Calculated properties

NiSi (space group Pmmn); DFT (PBEsol); cell volume per atom 11 A^3/atom; vs measured: NiSi (Pnma): volume 12.15 Å³/atom (diffraction)
AgGaSO (space group C2); HSE06 hybrid DFT (remark: doubtful: a label or description may not fit the structure that was computed); median optical transition energy E_med 7.260 eV
RbOsOBr4 (space group C2/m), on the lattice of KOsOBr4; DFT-LDA (remark: doubtful: the average over energy may be far from the value at the Fermi level itself, and can even change the other way); DOS within ~0.2 eV of EF 0.943 states/eV per atom
SrCo2GeP (space group Cm); MACE-MPA-0 (machine-learned potential); shear modulus (VRH average) 36.85 GPa; E_VRH 93.61 GPa; highest zone-center phonon frequency of the computed cell 355.5 1/cm; total energy with respect to the I4mm-ordered phase 1.878 meV per atom; Voigt-Reuss-Hill Poisson ratio ν_VRH 0.270; aggregate compressional wave velocity VP 4.440 km/s
Co6CdHg2Si3 (space group Cmmm); PET-OMat-S (machine-learned potential); softest optical mode frequency at q = 0 (negative if unstable) 77.52 1/cm
C2H8ClN5O (space group P-1), uniaxially strained by -4.5% along [001], zero transverse strain; HSE06+D3(BJ); calculated smallest direct gap 5.952 eV
Sb2STe2 (space group Cm), under an applied pressure of 3 GPa; DFT-LDA; cell volume per atom 26 A^3/atom
NiPd5Si3 (space group I-4m2), -0.5% [100] uniaxial strain; r2SCAN+rVV10; cell volume per atom 15 A^3/atom
Sn6GeSi5 (space group P3m1); GFN1-xTB (tight binding); cell volume per atom 28 A^3/atom
carbon dioxide (CO2) (space group P4_2/mnm), under an applied pressure of 2 GPa; CAM-B3LYP; calculated smallest direct gap 12.20 eV
Hf8FeCoZn2 (space group I4/mmm); DFT (PBEsol); C13 103.5 GPa; C33 169.6 GPa; C44 72.52 GPa; maximum local spin moment 0.734 μ_B; Voigt-Reuss-Hill Poisson ratio ν_VRH 0.302; aggregate compressional wave velocity VP 4.045 km/s
Hf3PtS4Te4 (space group R3m); DFT (PBEsol); DOS within ~0.4 eV of EF 0.221 states/eV per atom